Calculated properties

1. MgVCl₆ [R-3, No. 148], on the lattice of MgCrCl6: r²SCAN DOS spin polarization near EF 100 %, maximum local spin moment 1.139 Bohr magnetons
2. CoNi₅Mg₂C₂ [I4/mmm, No. 139]: r²SCAN DOS spin polarization near EF -6.67 %, maximum local spin moment 1.354 Bohr magnetons
3. gamma′-Ni₃Al [Pm-3m, No. 221]: WC (remark: doubtful: the smearing may have much effect on the result) DOS spin polarization near EF -33.05 %, maximum local spin moment 0.234 Bohr magnetons; vs measured: ordered moment = 0.075 μB (cubic Cu3Au type (L1_2), for Ni, magnetisation)
4. L12 NiPt3 [Pm-3m]: HSE06 (remark: doubtful) DOS spin polarization near EF -43.38 %
5. Na₂TiCrTe₄ [P2/m, No. 10]: PBEsol DOS spin polarization near EF 92.00 %, shear modulus (VRH average) 20.21 GPa, modulus of elasticity (Hill average) 51.62 GPa, maximum local spin moment 3.240 Bohr magnetons, Poisson's ratio νH in the Hill approximation 0.277, vL (polycrystal) 3.523 km/s
6. Ni₂Ta₄S₇O₅ [Amm2, No. 38]: r2SCAN+rVV10 (remark: doubtful) DOS spin polarization near EF 13.52 %
7. TaMoS3Te [P3m1], -1% biaxial strain in the (0001) plane: r2SCAN+D3(BJ) DOS spin polarization near EF -52.45 %, maximum local spin moment 0.360 Bohr magnetons, energy relative to the unstrained structure 2.533 meV per atom, ⟨σ∥⟩ (tension positive) -1.904 GPa
8. antiperovskite Er₃InC [Pm-3m, No. 221]: PBEsol (remark: not the ground state) DOS spin polarization near EF -80.35 %, maximum local spin moment 2.637 Bohr magnetons
9. FeMo₅Ge₂ [P-4m2, No. 115]: r²SCAN DOS spin polarization near EF 6.46 %, maximum zone-centre phonon frequency ω_max of the modelled cell 282.2 1/cm, maximum local spin moment 2.695 Bohr magnetons, mixing energy relative to Fe₃Ge and Mo₃Ge in the Pm-3n structure 111.0 meV per atom
10. VCrIr₃Fe₃ [P-6m2, No. 187]: r²SCAN (remark: doubtful: two programs disagree under PBEsol) DOS spin polarization near EF -48.24 %, maximum local spin moment 3.012 Bohr magnetons
11. V₃Mo₃Au₂ [R32, No. 155]: r²SCAN DOS spin polarization near EF -5.27 %, maximum local spin moment 1.018 Bohr magnetons
12. Ti3Rh [Fm-3m]: r2SCAN-L (remark: not the ground state) DOS spin polarization near EF -44.45 %, maximum local spin moment 1.289 Bohr magnetons